[PBEsol] orthorhombic F3 Fe2 O1 [Pmn2_1, orthorhombic] (remark: not the ground state; doubtful): electronic density of states near the Fermi level (within about 0.4 eV) = 0.724 states/eV per atom, spin polarization near the Fermi level = -86.00 %
[PET-OMAD-S (machine-learned potential)] tetragonal As1 O4 W1 [I4_1/a, tetragonal]: volume per atom = 11.2 Å3/atom
[revPBE] tetragonal C2 Ge1 Pb3 [I-4m2, tetragonal]: theoretical band gap = 0.00 eV
[PBE] CuNi3 [Pm-3m]: maximum spin magnetic moment on a single atom = 0.523 μB
[r2SCAN] NaBiO2 [R-3m]: formation energy per atom = -1.36 eV per atom
[r2SCAN] cubic Ga1 H1 O2 [Pa-3, cubic]: theoretical band gap = 3.00 eV [experiment: Ga1 H1 O2 (Pnma): band gap 5.27 eV (film)]
[BLYP] CrZrHfN3 [I4mm], on the lattice of CrTiHfN3: magnetic moment per atom = 0.41 Bohr magnetons per atom
[SevenNet-l3i5 (machine-learned potential)] clinoenstatite (MgSiO3) [P21/c]: formation energy per atom = -2.81 eV per atom [experiment: formation enthalpy -1549 kJ/mol (low clinoenstatite, 298 K)]
[PET-OMAD-S (machine-learned potential)] cubic In2Ge2O7 (indium digermanate) [Fd-3m, cubic], at 6 gigapascals: volume per atom = 10.3 Å3/atom [experiment: In2Ge2O7 (C2/m) at ambient pressure: volume 12.73 Å³/atom (300 K, diffraction)]
[PBEsol] SnSi5C6 [P3m1]: lattice parameter a = 3.158 Å, unit cell dimension c = 15.57 Å, volumetric mass density = 4.088 g cm⁻³, ⟨d_NN⟩ = 1.896 Å, shortest C nearest-neighbour distance = 1.841 Å, distance from C to its farthest first-shell neighbor = 2.048 Å
[AM05] tetragonal Ge2 Pb1 Si1 [P-4m2, tetragonal], -0.5% [110] uniaxial strain: volume per atom = 26.2 Å3/atom
[LDA] orthorhombic Pt1 W1 [Pmma, orthorhombic], -3% biaxial strain parallel to (100): electronic density of states near the Fermi level (within about 0.2 eV) = 0.640 states/eV per atom, average Fermi velocity = 4.292 10⁵ m/s, ΔE vs. the undeformed cell = 66.24 meV atom⁻¹, direction-averaged in-plane stress σ_ip (positive for tension) = -25.47 GPa
[PBEsol] La2Au4CdGe [R-3m], +0.8% biaxial strain in the (10-10) plane: perpendicular strain ε_⊥ along the (10-10) normal = -1.078 %
[r²SCAN+rVV10] trigonal Al3 As2 Sb1 [P3m1, trigonal], biaxially strained by +1.5% in the (10-10) plane, cell otherwise fixed (remark: doubtful): electron effective mass = 0.34 m_e
[PBEsol] trigonal Be2 Ca1 N2 [P-3m1, trigonal]: electron effective mass = 0.61 m_e
[vdW-DF] orthorhombic Ag1 O2 [Cmcm, orthorhombic]: formation energy per atom = 0.26 eV per atom
[MACE-MPA-0 (machine-learned potential)] Ba2AlTaO6 [P4/mmm] (remark: without LO-TO splitting): highest optical phonon frequency at Γ = 657 cm⁻¹
[HSE06@PBE] orthorhombic ordered Sn0.5Si0.5O2 [Pmmm, orthorhombic], at 20 gigapascals: theoretical smallest valence-to-conduction band gap at the same k-point = 4.311 eV
[PBE] InAlO3 [R-3c]: theoretical band gap = 2.18 eV
[PBEsol] tetragonal NbRu, +1.2% [110] uniaxial strain: volume per atom = 15.5 Å3/atom [experiment: unstrained NbRu (P4/mmm): volume 15.21 Å³/atom (diffraction)]
[PW91] B1 C1 In1 O1, two-dimensional structure: minimum optical phonon frequency ω_min at the Γ point (imaginary modes negative) = 82.98 cm⁻¹
[PBE] hcp Cu [P63/mmc]: lattice parameter a = 2.558 Å, unit cell dimension c = 4.237 Å, volumetric mass density = 8.790 g cm⁻³, ⟨d_NN⟩ = 2.558 Å [experiment: Cu (fcc, Fm-3m): density 8.9 g/cm³ (298 K)]
[AM05] cubic perovskite SrCoO3 [Pm-3m], spins alternating (001) planes (remark: doubtful: it includes the strain energy of another functional's geometry): energy difference ΔE relative to the calculation started from ferromagnetic (FM) order = 96.10 meV per Co atom
[r2SCAN] Au4Cu2Pd3Sn3 [P3m1]: electronic density of states near the Fermi level (within about 0.4 eV) = 0.468 states/eV per atom
[TPSS] BiVO4 [I-4m2], at 5 GPa: theoretical band gap = 0.00 eV
[PET-MAD-S 1.6 (machine-learned potential)] tetragonal Cd1 Mg2 O4 Zn1 [P4/mmm, tetragonal]: minimum optical phonon frequency ω_min at the Γ point (imaginary modes negative) = 116.0 cm⁻¹
[PBE+U] Eu3TiO5 [I4/mcm]: formation energy per atom = -3.29 eV per atom
[r2SCAN] hexagonal Be1 In2 P2 S1 [P-6m2, hexagonal]: theoretical smallest valence-to-conduction band gap at the same k-point = 0.787 eV
[SevenNet-l3i5 (machine-learned potential)] TlIn2P3 [P3m1], +1.5% uniaxial strain along [1-100]: minimum optical phonon frequency ω_min at the Γ point (imaginary modes negative) = 44.38 cm⁻¹
[PBE] tetragonal Al1 As4 Ga1 In2 [P-42m, tetragonal]: formation energy per atom = -0.31 eV per atom
[BLYP] Rb2NaFeF6 elpasolite: magnetic moment per atom = 0.50 Bohr magnetons per atom
[PBE] rhombohedral Li2 Nb1 O6 Ta1 [R-3, rhombohedral] (remark: doubtful: it includes the strain energy of another functional's geometry): formation energy per atom = -2.61 eV per atom